Calculated properties

* Zn8Ir4Sc (I4/mmm): r2SCAN meta-GGA absorption of a small sphere in water (400 to 700 nm) 21 μm²/μm³, absorption of a small sphere in water (700 to 1350 nm) 6.9 μm²/μm³
* CrCaLi2O4 (I-42m): r²SCAN+U magnetic moment 0.00 μB/atom
* NiTi3O (Cmcm): r2SCAN meta-GGA elastic constant (C44) 75.6 GPa, elastic constant (C55) 104 GPa, elastic constant (C66) 92.5 GPa
* Ga2InAu (R3m): r2SCAN meta-GGA volume 21.2 Å³/atom
* Nb5Ta6Ti (Immm): r2SCAN meta-GGA states at the Fermi level 1.33 per eV per atom
* InAuLaSr (F-43m): r2SCAN meta-GGA (remark: metallic, and in good metals electrons carry most of the heat) bulk over shear modulus 3.13, longitudinal sound speed 3.02 km/s, transverse sound speed 1.43 km/s, mean sound speed 1.61 km/s, Debye temperature 155 K, minimum lattice thermal conductivity 0.34 W/(m K)
* Pt5Zn6 (Immm): r2SCAN meta-GGA interband ε2 (0.5 eV) 54, interband ε2 (0.75 eV) 40, interband ε2 (1 eV) 41, interband ε2 (1.25 eV) 30, interband ε2 (1.5 eV) 25, interband ε2 (2 eV) 15
* Al5Ag4Ca2 (Fmmm): r2SCAN meta-GGA permittivity at 633 nm (ε1) -5.0, permittivity at 633 nm (ε2) 20
* SnPbCa2S4 (P2/m): r2SCAN meta-GGA electron density of states mass 0.37 m_e, effective density of conduction states at 300 K 5.6e+18 per cm³, distance to the next conduction band 0.45 eV, hole mass 0.38 m_e, hole density of states mass 0.36 m_e, effective density of valence states at 300 K 5.5e+18 per cm³
* W6Fe6C (Fd-3m): r2SCAN meta-GGA states at the Fermi level 0.59 per eV per atom
* Cr2CuBaO8 (P-1): r2SCAN meta-GGA electron mass (at 5° from a) 4.4 m_e, electron mass (at 7° from the normal to the ac plane) 37 m_e
* CmTe2 (P4/nmm): r²SCAN+rVV10 nearest neighbours (Te–Te) 3.15 Å, nearest neighbours (Cm–Te) 3.22 Å
* Ba2Cu4InGe3 (P-4m2): r2SCAN meta-GGA states at the Fermi level per eV per atom of its element (Ba 5d) 0.53, states at the Fermi level per eV per atom of its element (Cu 3d) 0.16, states at the Fermi level per eV per atom of its element (In 5s) 0.078, states at the Fermi level per eV per atom of its element (In 5p) 0.58, states at the Fermi level per eV per atom of its element (Ge 4s) 0.042, states at the Fermi level per eV per atom of its element (Ge 4p) 0.63
* AgLi2SbBr6 (R3): r²SCAN+rVV10 field gradient Vzz (Ag) 0.70 ×10²¹ V/m², field gradient's asymmetry (Ag) 0.00, field gradient Vzz (Sb) 0.088 ×10²¹ V/m², field gradient's asymmetry (Sb) 0.00, quadrupole coupling size (Sb) 1.16 MHz, highest NQR line (Sb) 0.348 MHz
* AlIn2F5 (P4/mmm): r2SCAN meta-GGA nearest neighbours (Al–F) 1.79 Å, nearest neighbours (In–F) 2.91 Å
* Al4Rh2Li3 (P-3m1): r2SCAN meta-GGA absorption of a small sphere in water (400 to 700 nm) 33 μm²/μm³, absorption of a small sphere in water (700 to 1350 nm) 3.7 μm²/μm³
* Cs2Hg3ZnF12 (R-3m): r2SCAN meta-GGA sizes of spin moments (with spin-orbit coupling, Hg) 0.15 μB
* Au6MgGe (I4/mmm): r2SCAN meta-GGA volume 17.8 Å³/atom
* In2Zn2YLa (P-3m1): r2SCAN meta-GGA field gradient Vzz (La) -4.58 ×10²¹ V/m², field gradient's asymmetry (La) 0.00, quadrupole coupling size (La) 22.8 MHz, highest NQR line (La) 4.89 MHz, field gradient Vzz (Y) -2.13 ×10²¹ V/m², field gradient's asymmetry (Y) 0.00
* Ni9In2Sb (P4/mmm): r2SCAN meta-GGA states at the Fermi level 0.57 per eV per atom
* hcp nickel (P6_3/mmc): r2SCAN meta-GGA plasma frequency 7.21 eV, rms Fermi velocity 3.70 ×10⁵ m/s, resistivity times mean free path 4.73 ×10⁻¹⁶ Ω m², lowest plasma frequency 7.05 eV, highest plasma frequency 7.29 eV, resistivity times mean free path along best axis 4.37 ×10⁻¹⁶ Ω m² [lab value: Ni (Fm-3m): plasma energy 4.88 eV (Drude fit by eye to infrared optical constants), product of resistivity and mean free path 18.3 10⁻¹⁶ Ω m² (film, 295 K, by Fuchs' model, Fuchs-Sondheimer fit of resistivity against thickness)]
* ScSi4B18C (C2/m): HSE06 hybrid DFT computed band gap 1.64 eV
* AlPdTe4 (C2/m): r²SCAN+rVV10 colour CIELAB (L*) 84, colour CIELAB (a*) -1, colour CIELAB (b*) 15, colour CIELAB (C*) 15
* Al3CoO6 (R3): r²SCAN+U electron effective mass 4.90 m_e